Experiment gives HfO2 (Fm-3m) a volume of 11.15 Å³/atom (diffraction). When fluorite HfO2 is calculated with PET-OMat-S (machine-learned potential), the volume per atom is 10.9 A^3/atom.
When Co1 Rh1 (P-6m2) is calculated with GGA-PBE, the electronic DOS g(EF) is 1.044 states/eV per atom, the Fermi velocity averaged over the Fermi surface is 3.719 10⁵ m/s, the spin polarisation in the vicinity of the Fermi level is -27.58 % and the maximum spin magnetic moment on a single atom is 1.912 μ_B.
We ran GGA-PBE on N3 Nb1 Ta2 (P-6m2) (-1.6% uniaxial strain along [1-100]) and found that its lattice constant a is 2.923 angstrom, its length of lattice vector c is 8.701 angstrom, its theoretical density is 12.68 g/cm3, its mean nearest-neighbor separation is 2.218 angstrom, its distance from nitrogen to the closest atom in its first coordination shell is 2.215 angstrom and its longest N–X distance (X = first-shell neighbor) is 2.241 angstrom.
When ordered Hf0.25Ti0.75Si (Pmmm) (-0.5% biaxial strain in the (001) plane) is calculated with GGA-PBE, the lattice constant a is 3.691 angstrom, the lattice constant b is 4.307 angstrom, the length of lattice vector c is 7.685 angstrom, the theoretical density is 5.905 g/cm3, the mean nearest-neighbor separation is 2.645 angstrom and the distance from hafnium to the closest atom in its first coordination shell is 2.715 angstrom.
When NbZrCrN3 (I4mm) is calculated with HSE06 (remark: not the ground state; doubtful: differences from other cells or methods may come from unequal k-meshes, smearings or other settings), the maximum spin magnetic moment on a single atom is 2.745 μ_B.
When ordered MoSe0.25Te1.75 (Pm) (-0.8% biaxial strain in the (001) plane) is calculated with SCAN (remark: doubtful), the conduction-band effective mass is 0.48 m₀.
We ran WC on Li2AgAl (F-43m) (on the lattice of Li2AgIn) and found that its calculated VBM–CBM gap is 0.00 eV.
When Pd1 S1 Te1 (P3m1) (on the lattice of HfSTe) is calculated with LDA (VWN), the calculated VBM–CBM gap is 0.00 eV.
When Ag1 Ba2 Sb1 (Fm-3m) (+3% biaxial strain in the (001) plane, other dimensions held) is calculated with SevenNet-l3i5 (machine-learned potential) (remark: without LO-TO splitting), the highest Γ-point phonon frequency is 71 cm⁻¹.
When As4 Ga1 Sb3 (P3m1) is calculated with optB88-vdW, the DOS within ~0.2 eV of EF is 0.290 states/eV per atom.
When C5 Hf1 Si4 (I-4) is calculated with GLLB-SC, the directional harmonic mean hole mass ⟨1/mh*⟩⁻¹ is 1.398 m₀.
When a sheet of GeSnSe4 is calculated with HSE06, the E_vac − E_CBM is 5.35 eV.
We ran GGA-PBE on Pt1 Te4 V1 (P2/m) (-1.2% biaxial strain in the (001) plane) and found that its calculated VBM–CBM gap is 0.00 eV.
Experimentally, unstrained C2 K2 Pt1 (P-3m1) has a highest zone-centre phonon of 1840 cm⁻¹ (powder, Raman). We ran GGA-PBEsol on C2 K2 Pt1 (P-3m1) (+4.5% biaxial strain in the (11-20) plane) (remark: without LO-TO splitting) and found that its highest Γ-point phonon frequency is 1690 cm⁻¹.
When defect chalcopyrite CdGa2S4 (I-4) is calculated with PBE+D3(BJ) (remark: doubtful: it includes the strain energy of another functional's geometry), the formation energy is -0.76 eV per atom.
We ran PET-OMat-S (machine-learned potential) on ordered IrGe0.5Si0.5 (P2_1/m) and found that its softest optical mode frequency at q = 0 (negative if unstable) is 80.14 cm⁻¹.
We ran GGA-PBEsol on As2 Cu1 Ni1 Sr1 (I-4m2) and found that its DOS within ~0.2 eV of EF is 0.379 states/eV per atom.
As measured, LiCl (Fm-3m) has a static permittivity of 10.83 (4.2 K). When wurtzite LiCl is calculated with GGA-PBEsol, the ε(0) is 4.6.
We ran PET-MAD-S 1.6 (machine-learned potential) on C1 Hf3 Mo3 N5 (P2/m) and found that its volume per atom is 11.0 A^3/atom.
We ran PET-MAD-S 1.6 (machine-learned potential) on P2 Sc1 Ta1 (P-3m1) and found that its formation energy is -1.18 eV per atom.
In experiments on Fe2 Lu1 (Fd-3m), a = 7.222 Å (C15 Cu2Mg type). When Fe2 Lu1 (Fd-3m) is calculated with GGA-PBEsol, the lattice constant a is 7.009 angstrom, the theoretical density is 11.06 g/cm3 and the mean nearest-neighbor separation is 2.621 angstrom.
We ran PET-OMat-S (machine-learned potential) on ordered TiSi0.5Ge0.5 (Pmmm) (remark: without LO-TO splitting) and found that its highest Γ-point phonon frequency is 355 cm⁻¹.
When Fe3 Ir1 Ni5 Pt3 (Pmmm) is calculated with r²SCAN, the magnetic moment is 1.28 μB per atom.
When Ir1 Mn6 N2 Ni1 (P4/mmm) is calculated with r²SCAN (remark: without LO-TO splitting), the highest Γ-point phonon frequency is 745 cm⁻¹.